Crystal, Symmetry, Case, Theory, Result, experiment
fluorite-type CuAl2, Fm-3m, -, GGA-PBE, incompressibility 97 GPa, "CuAl2 (I4/mcm): bulk modulus 117 GPa (powder, equation of state fit)"
Ca2Co3Ru3B4, Imm2, -, r²SCAN, magnetization M 0.06 μB per atom, -
MgZnB4C4, P2/m, -, HSE, formation energy from the elements 0.00 eV atom⁻¹, -
ZrFe4Co, F-43m, -, r²SCAN, theoretical E_gap 0.00 eV, -
CsCrBr2Cl, Cc, -, r2SCAN+rVV10, theoretical E_gap 0.32 eV, -
TlF3, R-3c, -, r2SCAN+rVV10, formation energy from the elements -2.00 eV atom⁻¹, "TlF3 (orthorhombic, Pnma): formation enthalpy -573 kJ/mol"
BaNiIn2, Cmcm, -, r²SCAN, incompressibility 47 GPa, -
MgTe, Pnnm, -, r2SCAN+rVV10, crystallographic density D_x 3.74 g cm⁻³; E_coh 3.15 eV atom⁻¹, "MgTe (phase not stated): cohesive energy 132 kcal/mol, or 2.86 eV per atom (four-coordinate structure); MgTe (wurtzite, P63mc): density 3.86 g/cm³ (calculated (X-ray) density)"
KTaSe3, P63mc, -, HSE, theoretical E_gap 0.00 eV, -
CdF2, P-3m1, -, r2SCAN+rVV10, crystallographic density D_x 5.99 g cm⁻³; ΔE vs. competing phases 140 meV per atom; E_coh 3.42 eV atom⁻¹, "CdF2 (Fm-3m): density 6.382 g/cm³ (293 K, given as specific gravity), cohesive energy 3.32 eV per atom (heats of formation)"
CrO2, I4/m, -, r²SCAN, magnetization M 0.67 μB per atom, "CrO2 (rutile, P42/mnm): saturation moment per atom 0.67 μB (0 K)"
GaSe6Cl3, Cm, -, rev-vdW-DF2, formation energy from the elements -0.39 eV atom⁻¹, -
Th2Co11Ni6, R-3m, -, r²SCAN, largest site-resolved magnetic moment 1.89 Bohr magnetons; volume magnetization μ_0M 0.97 T; absolute value of the spin polarization at E_F 59 %; energy advantage of parallel spin alignment over the best alternative arrangement 82 meV per magnetic atom, -
CaGe(PO4)2, C2/c, -, DD-r2SCANH with spin-orbit coupling, "smallest vertical gap relative to the band gap E_g, both from DD-r2SCANH 0.28 eV", -
TlOCl, Pmmn, -, HSE06+D3, formation energy from the elements -0.74 eV atom⁻¹, -
KTiTaO5, P21/m, -, r²SCAN, theoretical E_gap 3.87 eV, -
Na5Ru3O10, C2/m, -, r²SCAN, largest site-resolved magnetic moment 1.45 Bohr magnetons; volume magnetization μ_0M 0.00 T, -
Rb2KNa3As2, Pn-3m, -, r²SCAN, crystallographic density D_x 3.14 g cm⁻³; ΔE vs. competing phases 60 meV per atom; E_coh 1.85 eV atom⁻¹, -
Rb2CrTe2, Ibam, -, r²SCAN, crystallographic density D_x 3.97 g cm⁻³; ΔE vs. competing phases 11 meV per atom; E_coh 2.80 eV atom⁻¹; DOS at the Fermi level 0.41 per eV per atom, -
V2OsSi, P42/mmc, -, r²SCAN, formation energy from the elements -0.47 eV atom⁻¹, -
HgF2, Fm-3m, -, r²SCAN, formation energy from the elements -1.61 eV atom⁻¹, formation enthalpy -422.58 kJ/mol (298 K)
Tl5Tm2Bi3Te10, C2/m, -, r2SCAN+rVV10, atomic volume 34.2 Å3/atom, -
LiSc2Ir, Fm-3m, -, GGA-PBE, theoretical E_gap 0.00 eV, -
monoclinic GeAs, -, "gap: HSE06, wavelength: 589, thickness: 500", "r2SCAN with independent particles and HSE06's gap, at long wavelengths", n(0) (IPA) 3.90; independent-particle birefringence Δn in the long-wavelength limit 0.107, -
LiFeCrOsO6, R3, -, r²SCAN, magnetization M 0.10 μB per atom, -
GdMn3B2, P6/mmm, -, r²SCAN, magnetization M 0.03 μB per atom, -
NbKrBr5, P-1, -, r2SCAN+rVV10, crystallographic density D_x 4.22 g cm⁻³; ΔE vs. competing phases 8 meV per atom; E_coh 2.90 eV atom⁻¹, -
ordered LiI0.75Br0.25, I-42m, -, GGA-PBE, magnetization M 0.00 μB per atom, -
Lu2Ni2Sn, Cmmm, -, r²SCAN, atomic volume 19.0 Å3/atom, -
La3BiSe3, Cc, -, r2SCAN+rVV10, atomic volume 28.5 Å3/atom, -
KMgCl3, Pm-3m, -, r2SCAN+rVV10, atomic volume 24.1 Å3/atom, -
Ta4VAs3P2, P63/mmc, -, r²SCAN, magnetization M 0.00 μB per atom, -